## tetragonal Li6SiWTe8 in P-42m, #111, +1.6% biaxial strain in the (001) plane
DFT-PBE results
length of lattice vector a: 6.778 Å
cell length c: 13.07 Å
density ρ: 3.525 g/cm^3
mean nearest-neighbour distance: 2.640 Å
shortest Te–neighbor distance in the first coordination shell: 2.550 Å
maximum distance from Te to its first-shell neighbors: 2.869 Å

## monoclinic Ag2Ni3Sn2 in C2/m, #12
DFT-PBEsol results
length of lattice vector a: 11.73 Å
unit cell dimension b: 3.991 Å
cell length c: 5.302 Å
density ρ: 8.963 g/cm^3
mean nearest-neighbour distance: 2.548 Å
β (conventional cell): 110.0 deg

## orthorhombic Al4P2AsSb in Pmm2, #25
DFT-PBEsol results
length of lattice vector a: 4.026 Å
unit cell dimension b: 8.060 Å
cell length c: 5.682 Å
density ρ: 3.301 g/cm^3
mean nearest-neighbour distance: 2.435 Å
shortest Sb–neighbor distance in the first coordination shell: 2.597 Å

## tetragonal Ag3In4 in I4/mmm, #139, +3% biaxial strain in the (001) plane
DFT (LDA) results
length of lattice vector a: 3.171 Å
cell length c: 28.34 Å
density ρ: 9.123 g/cm^3
mean nearest-neighbour distance: 2.952 Å
shortest Ag–neighbor distance in the first coordination shell: 2.940 Å
maximum distance from Ag to its first-shell neighbors: 3.171 Å

## tetragonal Zr3Ga2 in P4/mbm, #127
DFT-PBEsol results
length of lattice vector a: 7.288 Å
cell length c: 3.648 Å
density ρ: 7.081 g/cm^3
mean nearest-neighbour distance: 2.697 Å
lab value: a = 7.349, c = 3.692 Å (diffraction)

## β-V2N
DFT-PBEsol results
length of lattice vector a: 4.866 Å
cell length c: 4.510 Å
density ρ: 6.245 g/cm^3
mean nearest-neighbour distance: 1.977 Å
lab value: a = 4.91, c = 4.541 Å (β, hexagonal ε-Fe2N type, at nitrogen-rich phase boundary), density 5.99 g/cm³ (specific gravity)

## rhombohedral Hf5Al2C3 in R-3m, #166
DFT-PBE results
length of lattice vector a: 3.283 Å
cell length c: 51.12 Å
density ρ: 10.25 g/cm^3
mean nearest-neighbour distance: 2.411 Å
shortest Hf–neighbor distance in the first coordination shell: 2.230 Å
maximum distance from Hf to its first-shell neighbors: 2.349 Å

## antifluorite Li2Te in Fm-3m, #225, at 4 GPa
DFT-PBEsol results
length of lattice vector a: 6.202 Å
density ρ: 3.939 g/cm^3
mean nearest-neighbour distance: 2.686 Å
shortest Li–neighbor distance in the first coordination shell: 2.686 Å
maximum distance from Li to its first-shell neighbors: 2.686 Å
relative volume change: -10.97 %
lab value: Li2Te (cF12, Fm-3m) at ambient pressure: a = 6.51 Å; Li2Te (fluorite, Fm-3m) at ambient pressure: density 3.39 g/cm³ (X-ray)

## monoclinic Co2PdNiGe4 in Pm, #6
DFT-PBEsol results
length of lattice vector a: 5.398 Å
unit cell dimension b: 3.359 Å
cell length c: 5.988 Å
density ρ: 8.771 g/cm^3
mean nearest-neighbour distance: 2.342 Å
β (conventional cell): 90.50 deg

## orthorhombic MgCdHg2Te4 in Pmm2, #25, +1.5% uniaxial strain along [001]
DFT-r2SCAN results
length of lattice vector a: 4.614 Å
unit cell dimension b: 9.217 Å
cell length c: 6.605 Å
density ρ: 6.197 g/cm^3
mean nearest-neighbour distance: 2.822 Å
shortest Hg–neighbor distance in the first coordination shell: 2.847 Å

## cubic BaTiO3
DFT-PBE results
length of lattice vector a: 4.027 Å
density ρ: 5.930 g/cm^3
mean nearest-neighbour distance: 2.180 Å
shortest O–neighbor distance in the first coordination shell: 2.013 Å
maximum distance from O to its first-shell neighbors: 2.013 Å
lab value: a = 4.012 Å (perovskite), density 6.02 g/cm³ (cubic)

## orthorhombic Ce4AuPdCu2 in Pmmm, #47, at 3 GPa
DFT-PBE results
length of lattice vector a: 4.155 Å
unit cell dimension b: 6.316 Å
cell length c: 6.293 Å
density ρ: 9.964 g/cm^3
mean nearest-neighbour distance: 2.934 Å
shortest Pd–neighbor distance in the first coordination shell: 3.085 Å

## SiSn in R3m
DFT-PBE results
length of lattice vector a: 4.273 Å
cell length c: 52.91 Å
density ρ: 4.370 g/cm^3
mean nearest-neighbour distance: 2.559 Å
shortest Sn–neighbor distance in the first coordination shell: 2.604 Å
maximum distance from Sn to its first-shell neighbors: 2.878 Å

## cubic NiHg4 in Im-3m, #229, at 3 GPa
DFT-r2SCAN results
length of lattice vector a: 6.018 Å
density ρ: 13.12 g/cm^3
mean nearest-neighbour distance: 2.606 Å
shortest Ni–neighbor distance in the first coordination shell: 2.606 Å
maximum distance from Ni to its first-shell neighbors: 2.606 Å
relative volume change: -3.919 %
lab value: NiHg4 (bcc, Im-3m) at ambient pressure: a = 6.016 Å

## monoclinic ordered Sc0.75In0.25N in C2/m, #12, at 3 GPa
DFT-PBE results
length of lattice vector a: 10.62 Å
unit cell dimension b: 3.223 Å
cell length c: 5.563 Å
density ρ: 5.409 g/cm^3
mean nearest-neighbour distance: 2.233 Å
shortest Sc–neighbor distance in the first coordination shell: 2.211 Å

## rhombohedral Ti2Nb3N5 in R-3m, #166, +0.5% biaxial strain in the (11-20) plane
DFT-PBE results
length of lattice vector a: 3.070 Å
cell length c: 38.31 Å
density ρ: 7.111 g/cm^3
mean nearest-neighbour distance: 2.159 Å
shortest N–neighbor distance in the first coordination shell: 2.118 Å
maximum distance from N to its first-shell neighbors: 2.226 Å